HgCu (P-6m2) by LAK -> formation energy per atom 0.5 eV atom⁻¹
Cd3Hg3S4Se2 (P3m1) by PBEsol -> bulk modulus B 57 GPa
InHSe (P-1) by SCAN+rVV10 (remark: doubtful: it includes the strain energy of another functional's geometry) -> formation energy per atom -0.4 eV atom⁻¹
CsHF (C2/m), +1.5% uniaxial strain along [100], other dimensions held by PBEsol -> nearest-neighbor distance averaged over all atoms 1.983 Å, shortest center-to-vertex distance in the H coordination polyhedron 0.773 Å, maximum distance from H to its first-shell neighbors 0.773 Å
SnCs₂Cl₄Br₂ (C2/m) by DD-RSH-CAM+SOC -> computed minimum direct energy gap 5.056 eV
SnPdCa (P4/nmm), at the lattice parameters of CaNiSn by HISS -> N(E) within ~0.2 eV of EF 0.444 states/eV per atom
VMoP2 (Pmm2), 1 + 1 superlattice by RPA@r2SCAN -> formation energy per atom -0.8 eV atom⁻¹
Au₃Ti₂ (C2/m) by EAM (force field) (remark: without LO-TO splitting) -> highest Γ-point phonon frequency 224 1/cm
HgSbO₂I (P2₁/m) by HSE06 (remark: doubtful: it relaxed to a cell whose proportions differ from the given one's by over 8%) -> transverse elastic wave velocity in the polycrystal 1.161 km s⁻¹, Debye temperature from elastic constants 129.2 K
BaCaCu (P4/nmm) by HSE06 -> minimum optical phonon frequency ω_min at the Γ point (imaginary modes negative) 28.32 1/cm
LiNaKAsS₄ (I4̄) by HSE06 -> computed energy gap 3.3 eV
MoNbS2Se2 (P-6m2) by LDA (remark: doubtful: it includes the strain energy of another functional's geometry) -> formation energy per atom -0.9 eV atom⁻¹
InAgI₄ (I4̄) by PBEsol -> elastic modulus C13 6.75 GPa, elastic modulus C33 14.00 GPa, elastic modulus C44 7.18 GPa, Hill-averaged Poisson ratio 0.240, aggregate compressional wave velocity VP 1.647 km s⁻¹, transverse elastic wave velocity in the polycrystal 0.963 km s⁻¹
GeSi₃C₃Sn (Cm) by r2SCAN -> shortest center-to-vertex distance in the Ge coordination polyhedron 2.252 Å, maximum distance from Ge to its first-shell neighbors 2.435 Å
In₃Pd₂ (P3̄m1) by r2SCAN (remark: doubtful: the k-mesh, or the interpolation on it, may be too coarse; without LO-TO splitting) -> highest Γ-point phonon frequency 174 1/cm
Nb₄CN₃ (Amm2) by r2SCAN -> formation energy per atom -1.1 eV atom⁻¹
HfSc3Ti4P4 (I4mm) by PBEsol -> N(E) within ~0.4 eV of EF 0.718 states/eV per atom, Hill-averaged shear modulus GH 84.54 GPa, VRH Young's modulus 211.3 GPa, highest phonon frequency at q = 0 for the cell used in the calculation 377.6 1/cm, mixing enthalpy with respect to P4/nmm ScTiP and P4/nmm HfTiP -2.688 meV atom⁻¹, Hill-averaged Poisson ratio 0.250
NiAs-type BaO (P63/mmc) by PBEsol (remark: without LO-TO splitting) -> highest Γ-point phonon frequency 428 1/cm; vs experiment: BaO (Fm-3m): highest zone-centre phonon 146 cm⁻¹ (infrared TO mode)
Ta3W4Mo (Pmm2) by EAM (force field) -> mean atomic volume 17 Å^3/atom
Al₄PtIr₃ (P4/mmm) by LAK -> N(E) within ~0.2 eV of EF 0.174 states/eV per atom
chalcopyrite CuInS2 (I-42d), at 1.5 GPa by PET-MAD-S 1.6 (machine-learned potential) -> direction-averaged lattice contribution to the thermal conductivity at 300 K 6.577 W/(m K), κph(300 K) perpendicular to the c axis 6.270 W/(m K), phonon thermal conductivity along the c-axis at 300 K 7.192 W/(m K), average lattice thermal conductivity of the isotopically pure crystal at 300 K 6.598 W/(m K); vs experiment: CuInS2 (chalcopyrite, I-42d) at ambient pressure: thermal conductivity 0.037 W/(cm K)
Na2TaBiO6 (R3), +1.6% biaxial strain in the (0001) plane by rev-vdW-DF2 -> energy relative to the unstrained structure 3.901 meV atom⁻¹, ⟨σ∥⟩ (tension positive) 3.408 GPa
Sc3Tl2InS6 (C2/m) by r2SCAN (remark: doubtful) -> effective mass of electrons 0.83 m_0
SnSSe (I2₁2₁2₁) by r2SCAN -> formation energy per atom -0.4 eV atom⁻¹
Ba₄SbBr₅ (Immm) by PET-OMat-S+D3(BJ) (machine-learned potential) -> mean atomic volume 42 Å^3/atom
Ruddlesden-Popper Ba2ZrO4 (I4/mmm), at 6 GPa by SOGGA -> low-frequency dielectric constant 36
anhydrous copper nitroprusside (CuFeC₅N₆O), (001)-plane biaxial strain: -1.2% by r2SCAN+rVV10 -> largest local spin magnetic moment μ_spin 0.722 μB, energy relative to the unstrained structure 3.307 meV atom⁻¹, ⟨σ∥⟩ (tension positive) -2.353 GPa
KAgCdSeS (P-1) by PBEsol -> effective mass of electrons 0.37 m_0
CdNi₆Ta (P4/mmm) by BEEF-vdW -> mean atomic volume 13 Å^3/atom
AuCrSe₄ (P2/m) by LDA -> N(E) within ~0.4 eV of EF 0.282 states/eV per atom, largest local spin magnetic moment μ_spin 2.743 μB
MgHgZn2TeSe3 (Cm) by PBEsol -> mean atomic volume 26 Å^3/atom
SiC2N4 (Pn-3m), at 3 GPa by PBEsol -> mean atomic volume 21 Å^3/atom